DFT results

With SevenNet-0+D3(BJ) (machine-learned potential), we obtain for NaMgAs (P4/nmm) (+1.2% equibiaxial strain in (001)) an E_strain of 1.165 meV atom⁻¹ and an average of the two in-plane principal stresses (tension taken as positive) of 0.699 GPa.

Calculations on Mg2SnGeO6 (R3) with PBEsol yield an E_form of -2.16 eV atom⁻¹.

With PBE, we obtain for NaLiCu2O4 (P-1) an E_form of -1.03 eV atom⁻¹.

With PBEsol, we obtain for In2PAs (P-4m2) (at 1 GPa) a unit cell dimension a of 4.204 angstrom, a c of 5.932 angstrom, a ρ_calc of 5.314 g/cm3, an average nearest-neighbor distance of 2.559 angstrom, a minimum first-shell distance around In of 2.545 angstrom and a longest center-to-vertex distance in the In coordination polyhedron of 2.601 angstrom.

With MACE-MPA-0 (machine-learned potential), we obtain for 4H-ZnS (under +4.5% shear between [11-20] and [1-100]) an E_strain of 3.780 meV atom⁻¹ and a shearing stress (τ) of 1.338 GPa.

With PBE, we obtain for Ni2GeBi (Amm2) a unit cell dimension a of 3.167 angstrom, a lattice parameter b of 3.547 angstrom and a c of 12.28 angstrom.

With SCAN, we obtain for Ti4C3N (R-3m) (lattice parameters set to Hf4C3N values) a theoretical band gap of 0.00 eV.

With PBE+D3(BJ), we obtain for Mo3SnS8 (Pmm2) (-1.2% equibiaxial strain in (010)) (remark: doubtful: the average over energy may be far from the value at the Fermi level itself, and can even change the other way) a DOS within ~0.4 eV of EF of 0.225 states/eV per atom.

With PBEsol, we obtain for fluorite-type SnO2 (Fm-3m) a DOS within ~0.2 eV of EF of 0.018 states/eV per atom.

Calculations on LaYSb2 (P4/mmm) with revTPSS yield a mean atomic volume of 31.9 Å^3/atom.

With PET-OMat-S (machine-learned potential), we obtain for Li6CoSn2 (P-62m) (remark: without LO-TO splitting) a highest optical phonon frequency at Γ of 359 1/cm.

Calculations on Ta3VO10 (Pm) (-0.8% equibiaxial strain in (001)) with PBEsol yield a longest center-to-vertex distance in the Ta coordination polyhedron of 2.251 angstrom and a lattice strain Δd/d0 of the (001) planes of 0.617 %.

With SevenNet-l3i5+D3(BJ) (machine-learned potential), we obtain for Y2O2Te (I4/mmm) a mean atomic volume of 18.9 Å^3/atom.

Calculations on SnGe2Si (Cm) (ordering with R3m symmetry, 75% of pairs unlike) with LDA yield a DOS within ~0.4 eV of EF of 0.065 states/eV per atom and an E_rel (reference: Cm ordering, 62% unlike pairs) of 33.62 meV atom⁻¹.

With LDA, we obtain for HfSnO4 (Cmmm) a mean atomic volume of 12.1 Å^3/atom.

With HSE06@PBE, we obtain for GaTe (R3m) a theoretical band gap of 0.49 eV. In experiments on GaTe (C2/m), the band gap is 1.65 eV (room-temperature photoluminescence peak).

Calculations on Mo4IrPt2Ag (Pmm2) with r²SCAN+rVV10 yield an E_form of -0.11 eV atom⁻¹.

With r²SCAN, we obtain for Ta3AlC (Pm-3m) a theoretical band gap of 0.00 eV.

With PBE, we obtain for HfGeO4 (P-4m2) a ρ_calc of 7.987 g/cm3, an average nearest-neighbor distance of 1.958 angstrom, a unit cell dimension a of 3.460 angstrom, a c of 5.473 angstrom and a mean Ge-site bond distance (CN = 4) of 1.931 angstrom.

Calculations on AlCl3 (C2/m) (at 1 GPa) with PBE+D3(BJ) yield a mean atomic volume of 21.3 Å^3/atom. As measured, AlCl3 (C2/m) at ambient pressure has a volume of 22.09 Å³/atom (diffraction).

Calculations on LaBiCr2O6 (R3) (at 5 GPa) with HSE06 yield a theoretical lowest direct band-gap energy E_dir of 3.659 eV and a largest local magnetic moment (spin contribution) of 2.802 μ_B.

Calculations on IrCo2Ni (P3m1) (-0.5% uniaxial strain along [1-100]) with PET-OMat-S (machine-learned potential) yield a mean atomic volume of 12.0 Å^3/atom.

Calculations on MgSn2O5 (Cmcm) with LAK (remark: doubtful: it includes the strain energy of another functional's geometry) yield an E_form of -2.23 eV atom⁻¹.

Calculations on Ge3SiO8 (R-3) (-1.2% biaxial strain in the (0001) plane) with PBEsol yield a theoretical band gap of 1.85 eV.

With r²SCAN, we obtain for Ti2Ni2GeSi (P21/m) (+0.5% equibiaxial strain in (010)) (remark: doubtful: the average over energy may be far from the value at the Fermi level itself, and can even change the other way) a DOS within ~0.4 eV of EF of 0.486 states/eV per atom.

With LAK, we obtain for VTaCSi (R3m) (at 10 GPa) a DOS within ~0.2 eV of EF of 0.875 states/eV per atom and a mean Fermi velocity ⟨vF⟩ of 3.512 10⁵ m/s.

Calculations on GeSiC2 (P3m1) (+1% equibiaxial strain in (0001)) with PET-OMat-S+D3(BJ) (machine-learned potential) yield an E_strain of 3.557 meV atom⁻¹ and an average of the two in-plane principal stresses (tension taken as positive) of 5.038 GPa.

With PET-OMat-S (machine-learned potential), we obtain for Li3TiAl2O6 (C2/m) a G_Hill of 72.83 GPa, an aggregate Young's modulus Y (VRH) of 184.7 GPa, a ν (Hill average) of 0.268, a longitudinal sound velocity vl (polycrystalline) of 8.167 km/s, a speed of sound (shear waves, polycrystal) of 4.597 km/s and a Debye temperature (elastic) of 738.1 K.

Calculations on a sheet of PbGeCTe (+1% biaxial strain in its plane) with PBE yield an average nearest-neighbor distance of 2.296 angstrom, a thickness d from the bottommost to the topmost atom of 5.700 angstrom, a minimum first-shell distance around Pb of 2.431 angstrom and a longest center-to-vertex distance in the Pb coordination polyhedron of 2.431 angstrom.

Calculations on Sr2NF (R-3m) with PET-MAD-S 1.6 (machine-learned potential) yield an E_form of -2.11 eV atom⁻¹.

With LDA, we obtain for Co3Au5 (P4mm) (remark: doubtful: it includes the strain energy of another functional's geometry) an E_form of 0.20 eV atom⁻¹.

Calculations on B20 MnSi (P213) (+1% biaxial strain in the (001) plane, other dimensions held) with LDA yield a DOS within ~0.2 eV of EF of 0.839 states/eV per atom, a near-EF spin polarization of -26.72 % and a largest local magnetic moment (spin contribution) of 0.855 μ_B. In the lab, unstrained MnSi (B20, P213) shows an ordered moment of 0.4 μB (for Mn, approximate, low-temperature helical phase).